rhombohedral Ti₂W₃ (R-3m, rhombohedral) was studied in MN15-L, where its density of states within about 0.2 eV of the Fermi level equals 1.066 states/eV per atom. Within HSE06, rhombohedral LAO (+4.5% shear strain between [0001] and [11-20]) is found to have a calculated band gap of 4.78 eV. Experiment gives unstrained LaAlO3 (R-3c) a band gap of 5.6 eV (single crystal, optical measurement). hexagonal cesium cobalt trichloride (P6₃/mmc, hexagonal) was studied in r2SCAN, where its lattice constant a equals 7.249 Å, its lattice constant c equals 5.978 Å, its density equals 3.640 g/cm³ and its mean distance to the nearest neighbour equals 2.683 Å. In experiments on it, a = 7.202, c = 6.032 Å (diffraction). Within PBEsol, hexagonal Sc₆FeAl₂ (P-62m, hexagonal) is found to have a formation energy of -0.25 eV per atom. Within HSE06, CuInSbS4 (Imma) is found to have a volume of 21.3 Å³ per atom. Within MACE-MPA-0 (machine-learned potential), monoclinic Sn₂Cr₃Te₈ (C2/m, monoclinic) is found to have a formation energy of -0.21 eV per atom. Within r2SCAN+D3(BJ), orthorhombic C₂H₆Cl₅SeTa (Cmc2₁, orthorhombic) (-2% biaxial strain in the (001) plane) is found to have a hole mass (harmonic mean over directions) of 3.699 m_e, an energy relative to the unstrained cell of 0.961 meV/atom and a mean in-plane stress, positive in tension of -0.481 GPa. L10 FeAu was studied in PET-OMat-S (machine-learned potential), where its elastic constant C44 equals 66.97 GPa, its Poisson's ratio (Hill average) equals 0.367, its longitudinal speed of sound in a polycrystal equals 3.693 km/s, its transverse speed of sound in a polycrystal equals 1.694 km/s and its elastic Debye temperature equals 229.5 K. Mn4N (Pm-3m) (+0.8% uniaxial strain along [111]) was studied in r2SCAN (remark: doubtful), where its volume equals 12.7 Å³ per atom. In the lab, unstrained Mn4N (Pm-3m) shows a volume of 11.57 Å³/atom (diffraction). tetragonal ordered Ta₀.₂Nb₀.₈Mo (P4/mmm, tetragonal) was studied in RPA@r2SCAN, where its formation energy equals -0.13 eV per atom. monoclinic PtZn₂Ag₂ (Cm, monoclinic) was studied in HSEsol, where its calculated band gap equals 0.00 eV. Within r2SCAN, Au4NiCd (P4/mmm) is found to have a calculated band gap of 0.00 eV. Within r2SCAN+rVV10, monoclinic Zr₂Nb₂Ge₃ (C2/m, monoclinic) is found to have a formation energy of -0.51 eV per atom. orthorhombic ordered Ba₀.₂₅Sr₀.₇₅O (Cmmm, orthorhombic) was studied in r2SCAN, where its formation energy equals -2.94 eV per atom. Within HSE06, rhombohedral SrB₂PtO₆ (R-3, rhombohedral) (-3.6% biaxial strain in the (0001) plane, other dimensions held) is found to have a calculated smallest direct gap of 4.595 eV, a hole mass (harmonic mean over directions) of 2.005 m_e and a mean in-plane stress, positive in tension of -15.12 GPa. C5H5Cl3Hf (P21/m) (at 1.5 GPa) was studied in r2SCAN+D3(BJ)+SOC, where its calculated band gap equals 3.89 eV. Within PET-OMAD-S (machine-learned potential), Ti8GaC4 (I4/m) is found to have an elastic constant C11 of -820.4 GPa, an elastic constant C12 of 1158 GPa, an elastic constant C13 of 75.80 GPa, an elastic constant C33 of 323.7 GPa and an elastic constant C44 of 99.09 GPa. Within LDA, trigonal ordered Hg₀.₇₅Zn₀.₂₅S₀.₅Te₀.₅ (P3m1, trigonal) is found to have a volume of 27.2 Å³ per atom. Within PET-MAD-S 1.6 (machine-learned potential), trigonal Sc₂In₃AlN₆ (P3m1, trigonal) (+2.4% biaxial strain in the (0001) plane) is found to have a volume of 11.8 Å³ per atom. Within PET-OMat-S (machine-learned potential), cubic ReW₃O₁₂ (Im-3m, cubic) (remark: without LO-TO splitting) is found to have a highest zone-center phonon of 941 cm⁻¹. Within MACE-MPA-0+D3(BJ) (machine-learned potential), AgInGeS4 (I-4) is found to have a lowest optical phonon at the zone centre (negative if imaginary) of 56.75 cm⁻¹. Within MACE-MPA-0 (machine-learned potential), tetragonal Ni₄SnSb (P4mm, tetragonal) (+1.5% shear strain between [001] and [110]) is found to have an energy relative to the unstrained cell of 0.139 meV/atom and a shear stress of 0.211 GPa. Within PBEsol+DMFT, tetragonal ScNiBi₂ (P4/nmm, tetragonal) is found to have a largest lasting moment of a d shell in the paramagnet of 0.059 μB, a largest instantaneous moment of a d shell of 0.941 μB and a mass enhancement of the quasiparticles of 1.129. Within r2SCAN, trigonal NiTi (P31m, trigonal) (-2% uniaxial strain along [0001]) (remark: doubtful: the average over energy may be far from the value at the Fermi level itself, and can even change the other way) is found to have a density of states within about 0.4 eV of the Fermi level of 0.937 states/eV per atom.